compound & symmetry & system & lab value & method & remark & result \\
\hline
Hg3Se2Te & P-3m1 & - & - & GGA-PBE & - & volume per atom 26 Å³ per atom \\
CdZnSeTe & Pmm2 & - & - & GGA-PBE & - & calculated minimum direct energy gap 0.464 eV \\
LaYSc2O6 & Cm & +2% biaxial strain in the (001) plane & - & GGA-PBE & - & calculated energy gap 3.5 eV \\
rhombohedral TiSiC2 & #160 & - & - & optB88-vdW & - & calculated minimum direct energy gap 1.384 eV \\
rhombohedral TlInNP & #160 & pressurized to 3 GPa & - & GGA-PBEsol & - & unit cell dimension a 3.793 Å; c-axis lattice parameter 19.41 Å; density 7.502 g/cm^3; mean NN distance 2.301 Å \\
LaB6 & Pm-3m & +3% shear strain between [110] and [001] & - & GGA-PBE & - & calculated energy gap 0.0 eV \\
Li7NbO6 & R3 & +2% biaxial strain in the (0001) plane, other dimensions held & - & GGA-PBEsol & - & hole effective mass (harmonic mean over directions) 1.204 m₀; strain energy E_s 4.800 meV atom⁻¹; mean in-plane stress σ_∥ (positive = tensile) 4.022 GPa \\
trigonal CaZn2P2 & #164 & (10-10) in-plane biaxial strain of +1.5% & - & GGA-PBEsol & - & calculated minimum direct energy gap 0.963 eV \\
rock-salt strontium telluride & #225 & +1% [111] uniaxial strain & - & CHGNet 0.3.0 (machine-learned potential) & - & strain energy E_s 0.126 meV atom⁻¹; σ_uniaxial (tensile > 0) 0.107 GPa \\
osbornite (titanium nitride) & - & - & volume = 9.49 Å³/atom (diffraction) & GGA-PBEsol & - & volume per atom 9 Å³ per atom \\
Nb2SSe3 & - & 2D form, constrained to the Mo2SSe3 lattice & - & GGA-PBEsol & doubtful & work function φ 5.4 eV \\
Sc2InN3 & P-3m1 & - & - & GGA-PBE & - & stiffness matrix element C33 366.2 GPa; stiffness matrix element C44 91.28 GPa; isotropic Poisson ratio (VRH) 0.246; longitudinal wave velocity of the polycrystalline aggregate 7.714 km s⁻¹; shear sound speed (polycrystalline) 4.479 km s⁻¹; Debye temperature from elastic constants 646.8 K \\
orthorhombic ScB5N6 & #38 & - & - & revPBE & - & conduction-band effective mass 0.70 m₀ \\
Sc2SeTe2 & - & 2D form & - & GGA-PBEsol & - & valence band maximum below the vacuum level 5.1 eV \\
orthorhombic Hf4CO3 & #47 & constrained to the Hf4CN3 lattice & - & LDA & - & DOS near E_F (about ±0.2 eV) 0.422 states/eV per atom \\
rhombohedral iron(III) sulfide & #167 & ε = +3% along [0001], all other strain components zero & - & r²SCAN & doubtful & DOS near E_F (about ±0.2 eV) 0.313 states/eV per atom \\
TaVO4 & Cmmm & at 5 GPa & - & GGA-PBEsol & - & volume per atom 11 Å³ per atom \\
cubic strontium zirconate & #221 & pressurized to 6 GPa & - & GGA-PBEsol & - & minimum optical phonon frequency ω_min at the Γ point (imaginary modes negative) -76.69 cm^-1 \\
rhombohedral YAl4N5 & #166 & (10-10) in-plane biaxial strain of +2% & - & PET-MAD-S 1.6+D3(BJ) (machine-learned potential) & - & strain energy E_s 11.20 meV atom⁻¹; mean in-plane stress σ_∥ (positive = tensile) 9.299 GPa \\
CdPbO2 & - & sheet, -1% biaxial strain in its plane & - & rev-vdW-DF2 & - & conduction-band effective mass 0.84 m₀ \\
monoclinic IrPt3Si4 & #6 & - & - & PBE+SOC & doubtful: it includes the strain energy of another functional's geometry & enthalpy of formation -0.7 eV per atom \\
orthorhombic CoNi3B2 & #42 & -1% [001] uniaxial strain & - & WC & - & magnetic moment 0.1 μB/atom \\
rhombohedral NaTiNBr & #160 & - & - & GGA-PBE & doubtful: it includes the strain energy of another functional's geometry & enthalpy of formation -1.0 eV per atom \\
GeSi3O8 & P321 & +1% biaxial strain in the (0001) plane & - & HSE06@PBE & - & calculated minimum direct energy gap 6.468 eV \\